DFT results

With DFT (PBEsol), we obtain for SrCaO4 (space group C2) a lowest optical phonon at the zone centre (negative if imaginary) of 130.9 cm⁻¹, a mean electronic relative permittivity of 3.454 and a long-wavelength refractive index (mean over directions) of 1.859. Calculations on tetragonal Au4Cu3Hg (space group I4/mmm) with DFT (PBEsol) yield a lowest optical phonon at the zone centre (negative if imaginary) of 59.66 cm⁻¹. With HSE06 hybrid DFT, we obtain for RuCo3Ge3Si (space group R3) (remark: doubtful: it includes the strain energy of another functional's geometry) an energy of formation of -0.27 eV per atom. Calculations on monoclinic CuHg2InS4 (space group Cm) (-2.4% biaxial strain in the (100) plane) with DFT (PBEsol) yield an energy relative to the unstrained cell of 8.764 meV/atom and a mean in-plane stress, positive in tension of -2.470 GPa. Calculations on rhombohedral Ca4HgSe5 (space group R-3m) with r2SCAN meta-GGA yield a mean electron mass of 0.81 electron masses. When C22F14 (P21/c) is measured, the volume is 11.07 Å³/atom (173 K, diffraction). With r2SCAN+rVV10, we obtain for monoclinic tetradecafluoropentacene (space group P2_1/c) a volume of 10.4 Å³ per atom. Calculations on monoclinic Zr2VS4Te2 (space group Cm) with HSE06+D3(BJ) yield a calculated band gap of 0.00 eV. Calculations on Ti6N6TeS2 (space group P-31m) with HSE06 hybrid DFT yield a calculated band gap of 0.00 eV. With BEEF-vdW, we obtain for Co2NiSi2 (space group P3m1) a density of states within about 0.2 eV of the Fermi level of 0.792 states/eV per atom, a spin polarisation near the Fermi level of -40.43 % and a largest spin moment on one atom of 1.582 μB. Calculations on monoclinic Pd4AgAu2 (space group C2) (Imm2 order) with r2SCAN meta-GGA yield a volume of 16.0 Å³ per atom. With DFT-LDA, we obtain for delafossite silver aluminium oxide (space group R-3m) (-0.8% uniaxial strain along [1-100]) an energy relative to the unstrained cell of 0.628 meV/atom and a uniaxial stress, positive in tension of -2.379 GPa. With DFT-LDA, we obtain for cubic AgCu4Sn (space group F-43m) a bulk modulus of 152 GPa. With r2SCAN meta-GGA, we obtain for tetragonal Li3GaTe4 (space group I-42m) (remark: doubtful: two programs disagree under PBEsol) a mean distance from the Li site to its 4 nearest neighbours of 2.741 Å. With HSE06 hybrid DFT, we obtain for tetragonal Pd2NiIn (space group P4/mmm) an elastic constant C13 of 120.5 GPa, an elastic constant C33 of 191.9 GPa, an elastic constant C44 of 72.07 GPa, a largest spin moment on one atom of 1.158 μB, a Poisson's ratio (Hill average) of 0.328 and a longitudinal speed of sound in a polycrystal of 4.581 km/s. Calculations on rhombohedral SbInF6 (space group R-3) (-2.25% biaxial strain in the (0001) plane) with DFT (PBEsol) (remark: doubtful) yield a hole mass (harmonic mean over directions) of 1.549 m_e. Calculations on trigonal SnTi3C2Se2 (space group P3m1) with r2SCAN meta-GGA yield a volume of 15.6 Å³ per atom. Calculations on MgPb3S2SeTe (space group I4mm) (-0.8% uniaxial strain along [110]) with DFT (PBEsol) yield a volume of 27.1 Å³ per atom. Calculations on V4Pd (space group Fmmm) (at 12 GPa) with r2SCAN+rVV10 yield a density of states within about 0.2 eV of the Fermi level of 1.095 states/eV per atom. Calculations on triclinic Ge2SSe3 (space group P-1) with vdW-DF2 yield a density of states within about 0.4 eV of the Fermi level of 0.378 states/eV per atom. Calculations on RuNi3 (space group Pm-3m) (on the lattice of RuPd3) with WC yield a bulk modulus of 58 GPa. Calculations on trigonal RuCu2Al3 (space group P-3m1) with r2SCAN meta-GGA yield a density of 6.571 g/cm³, a mean distance to the nearest neighbour of 2.534 Å, a lattice constant a of 4.163 Å, a lattice constant c of 5.204 Å and a mean distance from the Ru site to its 8 nearest neighbours of 2.575 Å. Experimentally, unstrained Rb2SiF6 (Fm-3m) has a refractive index of 1.3534 (at 589 nm). Calculations on cubic rubidium silicofluoride (space group Fm-3m) (on the lattice of Cs2SiF6) with DFT (PBEsol) yield a lowest optical phonon at the zone centre (negative if imaginary) of -36.95 cm⁻¹, a mean electronic relative permittivity of 1.826, a long-wavelength refractive index (mean over directions) of 1.351 and a birefringence (extraordinary less ordinary index) of 0.000. With DFT (PBEsol), we obtain for CrCoFe6Pt2Ni6 (space group Cm) (remark: doubtful) an energy of formation of -0.02 eV per atom. With rVV10, we obtain for trigonal HgInTeI (space group P3m1) a volume of 37.7 Å³ per atom.